WBa₃Rb₅Sb₃O₁₆ (P1)
functional: r²SCAN
shear elastic modulus: 19 GPa
Young's modulus of elasticity: 50 GPa

SnLa₂S₅ (Pbam)
functional: r²SCAN+rVV10
shear elastic modulus: 40 GPa
Young's modulus of elasticity: 104 GPa

LiSr2BiTe (P63/mmc)
functional: r²SCAN+rVV10
shear elastic modulus: 26 GPa
Young's modulus of elasticity: 61 GPa

WTl₂O₆ (P2/c)
functional: r²SCAN
shear elastic modulus: 34 GPa
Young's modulus of elasticity: 92 GPa

BeSiN2 (P212121)
functional: r²SCAN
shear elastic modulus: 161 GPa
Young's modulus of elasticity: 390 GPa

Zn₃Ba₄Si₂₀ (Pm3̄n)
functional: r²SCAN
shear elastic modulus: 59 GPa
Young's modulus of elasticity: 141 GPa

Nb₂S (P4/nmm)
functional: r²SCAN+rVV10
shear elastic modulus: 61 GPa
Young's modulus of elasticity: 151 GPa

cadmium oxide (Fm3̄m)
functional: r²SCAN
shear elastic modulus: 53 GPa
Young's modulus of elasticity: 143 GPa

BiTa₄Na (P4/nmm)
functional: r²SCAN
shear elastic modulus: 28 GPa
Young's modulus of elasticity: 72 GPa

Zr3Cd2B4 (P-3m1)
functional: r²SCAN
shear elastic modulus: 89 GPa
Young's modulus of elasticity: 220 GPa

Pd₂SbAs₂P (P2/c)
functional: r²SCAN
shear elastic modulus: 39 GPa
Young's modulus of elasticity: 102 GPa

Sn₂CuPtNa₂ (P2₁/m)
functional: r²SCAN
shear elastic modulus: 23 GPa
Young's modulus of elasticity: 62 GPa

cadmium hydroxyfluoride (R3m)
functional: r²SCAN+D4
shear elastic modulus: 14 GPa
Young's modulus of elasticity: 38 GPa

delta1-molybdenum mononitride
functional: r²SCAN
shear elastic modulus: 180 GPa
Young's modulus of elasticity: 465 GPa
expt.: MoN (P63mc): shear modulus 190 GPa (ultrasonic sound velocities)

TaLa₃Se₃S₄ (P6₃)
functional: r²SCAN
shear elastic modulus: 20 GPa
Young's modulus of elasticity: 54 GPa

SnOs₂Zr₃LaBaS (P4/nmm)
functional: r²SCAN
shear elastic modulus: 44 GPa
Young's modulus of elasticity: 113 GPa

LaHf6N9 (P-31m)
functional: GGA-PBEsol
shear elastic modulus: 83 GPa
Young's modulus of elasticity: 212 GPa

niobium monoxide (Pm3̄m)
functional: r²SCAN
shear elastic modulus: 159 GPa
Young's modulus of elasticity: 395 GPa

AlNaSe₂ (Pna2₁)
functional: r²SCAN
shear elastic modulus: 12 GPa
Young's modulus of elasticity: 32 GPa

BiSrSbO₆ (P312)
functional: r²SCAN
shear elastic modulus: 43 GPa
Young's modulus of elasticity: 112 GPa

SnRu (P2₁3)
functional: r²SCAN
shear elastic modulus: 82 GPa
Young's modulus of elasticity: 211 GPa

SnIn₆Pb₁₁Te₁₂I₆ (P2)
functional: r²SCAN+rVV10
shear elastic modulus: 16 GPa
Young's modulus of elasticity: 41 GPa

KGdC₂O₆ (R3̄)
functional: r²SCAN
shear elastic modulus: 18 GPa
Young's modulus of elasticity: 47 GPa

AlGeAsO6 (Pmn21)
functional: r²SCAN+rVV10
shear elastic modulus: 135 GPa
Young's modulus of elasticity: 337 GPa